First-principles data

crystal & symmetry & system & theory & remark & result & experiment \\
\hline
β-MnO$_{2}$ & - & - & DFT-r2SCAN & not the ground state & largest on-site spin moment 2.807 μB & ordered moment 2.34 μB (rutile, for Mn, neutron scattering) \\
orthorhombic SnGe & I2$_{1}$2$_{1}$2$_{1}$ & - & DFT-PBEsol & - & average DOS within approximately ±0.2 eV of the Fermi level 0.061 states/eV per atom & - \\
monoclinic CdZnS$_{2}$ & Cm & - & PBE0@PBE & - & theoretical minimum direct band gap 3.233 eV & - \\
hexagonal TiMoSe$_{4}$ & P-6m2 & uniaxial [0001] strain of +1% & DFT (LDA) & - & strain energy E$_{s}$ 0.226 meV atom⁻¹; uniaxial stress (tension positive) 0.428 GPa & - \\
orthorhombic Sn$_{2}$Si$_{5}$Ge$_{7}$ & Imm2 & Imm2-ordered, unlike-pair fraction 29% & DFT (LDA) & doubtful: it includes the strain energy of another functional's geometry & ΔH$_{f}$ 0.1 eV per atom & - \\
Mg2CdPb & Pmm2 & -3% biaxial strain in the (100) plane & MACE-MPA-0 (machine-learned potential) & - & strain energy E$_{s}$ 3.578 meV atom⁻¹; avg. in-plane stress (+ = tension) -0.569 GPa & - \\
Ge4SSeTe2 & P2/m & - & DFT-PBE & - & bulk elastic modulus 54 GPa & - \\
rhombohedral AgGaSeTe & R3m & - & rev-vdW-DF2 & doubtful: it includes the strain energy of another functional's geometry & ΔH$_{f}$ 0.0 eV per atom & - \\